When CaC2-II (C2/c) is calculated with DFT (r2SCAN), the crystallographic density Dx is 2.196 g/cm³, the average distance from each atom to its closest neighbor is 1.692 Å, the lattice constant a is 6.606 Å, the cell parameter along the b axis is 4.174 Å, the lattice parameter c is 7.341 Å and the cell angle beta (conventional cell) is 106.7 deg. When it is measured, the density is 2.17 g/cm³ (II, X-ray density) and a = 6.6, b = 4.19, c = 7.31 Å (83 K, on the paper's own axes). When AgK₃Br₃I (Cm, No. 8) is calculated with DFT (r2SCAN), the crystallographic density Dx is 3.406 g/cm³, the average distance from each atom to its closest neighbor is 2.964 Å, the lattice constant a is 9.530 Å, the cell parameter along the b axis is 9.539 Å, the lattice parameter c is 7.845 Å and the cell angle beta (conventional cell) is 126.0 deg.